Simulation summary

MACE-MPA-0 (machine-learned potential) run on monoclinic Mn₅C₂ (C2/c), (001) in-plane biaxial strain of +3% finished: average volume per atom = 9.4 Å³ per atom; vs expt.: unstrained Mn5C2 (C2/c): volume = 9.66 Å³/atom (298 K, diffraction)
LDA run on orthorhombic ordered GaP₀.₇₅As₀.₂₅ (Amm2) finished: calculated direct band gap = 1.266 eV
PBEsol run on orthorhombic Sr₂ScNbO₆ (Pmm2) finished: average volume per atom = 13.2 Å³ per atom
PET-OMat-S+D3(BJ) (machine-learned potential) run on trigonal ordered Cd₀.₅Zn₀.₅Te (P3m1) finished: average volume per atom = 31.4 Å³ per atom
Stillinger-Weber (force field) run on trigonal Hg₄S₂SeTe (P3m1), P3m1 atomic arrangement with 40% mixed pairs finished: energy difference ΔE with respect to the P3m1 arrangement having 20% dissimilar-atom pairs = 0.136 meV atom⁻¹
PBEsol run on SnGeSi4 (C222) finished: formation enthalpy = 0.09 eV per atom
PBEsol run on orthorhombic InBPSb (Pmm2) (remark: without LO-TO splitting) finished: maximum zone-center phonon frequency (no LO-TO splitting) = 778 cm-1
PBEsol run on trigonal MoZrC₂ (P3m1) finished: calculated energy band gap = 0.00 eV
PBE run on rhombohedral LuAl₃O₆ (R3) finished: lowest zone-centre optic mode frequency (negative when imaginary) = 150.4 cm-1
PBE run on ilmenite-type magnesium metastannate (R3̄) (remark: doubtful) finished: birefringence (n_e − n_o) = -0.097
PET-OMat-S (machine-learned potential) run on cubic W₄AlS₈ (F4̄3m) finished: average volume per atom = 18.0 Å³ per atom
PET-OMat-S (machine-learned potential) run on trigonal Sn₄Ge₂Se₃Te₃ (P3m1), strained +4.5% in shear between [0001] and [112̄0] finished: E(ε) − E(0) = 3.999 meV atom⁻¹, stress in shear = 0.991 GPa
LAK run on NaBiCl4, sheet finished: ionization potential = 7.91 eV
PBE run on monoclinic GeSi₂N₄ (Cc) finished: average electron effective mass = 0.43 m0
LDA run on Ga2PSb (P4/mmm) finished: average volume per atom = 19.7 Å³ per atom
revTPSS run on corundum-type gallium(III) oxide (remark: doubtful: it includes the strain energy of another functional's geometry) finished: formation enthalpy = -1.90 eV per atom; vs expt.: Ga2O3 (monoclinic beta, C2/m): formation enthalpy = -1090 kJ/mol, or -2.26 eV/atom
HSE06@PBE run on monoclinic SnGeSi₂O₈ (Pm), (001) in-plane biaxial strain of -0.75% finished: calculated direct band gap = 4.336 eV
PBE+D3(BJ) run on monoclinic ordered Sn₀.₅Si₀.₅S₂ (P2) finished: calculated direct band gap = 1.619 eV
PBEsol run on monoclinic PtPdTe₄ (C2/m), (001) in-plane biaxial strain of +1.6% finished: lattice parameter a = 12.57 Å, unit-cell edge length b = 4.102 Å, lattice constant c = 6.944 Å, ρ_calc = 9.193 g/cm^3, ⟨d_NN⟩ = 2.696 Å, minimum first-shell coordination distance d_min of Pd = 2.694 Å
PBE+U run on Rb3K3Ag2O2 (P-4m2) (remark: doubtful: the gap is so narrow that the bands may be inverted) finished: average electron effective mass = 0.30 m0
PBE+D3(BJ) run on hexagonal GaVO₂Se₂ (P6̄m2), same cell size and shape as InVO₂Se₂ finished: ⟨d_NN⟩ = 2.415 Å, average Ga-site bond length (6 nearest neighbors) = 2.840 Å
WC run on orthorhombic Fe₂CoPt₃Ni₂ (Cmmm) finished: DOS within ~0.2 eV of E_F = 0.685 states/eV per atom, spin polarisation near the Fermi level = -38.25 %, highest spin magnetic moment among all atomic sites = 2.989 μB
PBE run on trigonal CoNiCu₂ (P3m1), (0001) plane strained biaxially by -2.4%, remaining dimensions unchanged finished: DOS within ~0.2 eV of E_F = 0.633 states/eV per atom, spin polarisation near the Fermi level = -33.98 %, highest spin magnetic moment among all atomic sites = 1.633 μB
PET-OMat-S (machine-learned potential) run on monoclinic sodium chromite (NaCrO₂) (C2/m), (001) plane strained biaxially by +3%, remaining dimensions unchanged finished: E(ε) − E(0) = 20.18 meV atom⁻¹, half-trace of the in-plane stress tensor (compression negative) = 9.406 GPa
PBEsol run on cubic lithium sulfide finished: static dielectric constant ε_0 = 7.4
vdW-DF-C09 run on antifluorite lithium telluride finished: average electron effective mass = 0.36 m0
SCAN run on Pt4Pd (R-3m) finished: calculated energy band gap = 0.00 eV
PBEsol run on orthorhombic Ti₂WMoSi₄ (Pmm2), (001) in-plane biaxial strain of +1.5% finished: average volume per atom = 14.5 Å³ per atom
HSE06 run on antimony sulfide (Sb₂S₃), nanosheet, biaxially strained in plane by -1% finished: calculated energy band gap = 2.06 eV
r²SCAN run on trigonal ordered HgS₀.₅Se₀.₅ (P3m1) finished: K_0 = 53 GPa
PBEsol run on PbZn4Te5 (R3m) finished: orientationally averaged effective hole mass (harmonic average) = 0.327 m0
PBEsol run on trigonal ordered Sn₁.₅Ge₀.₅C (P3m1) finished: formation enthalpy = 0.66 eV per atom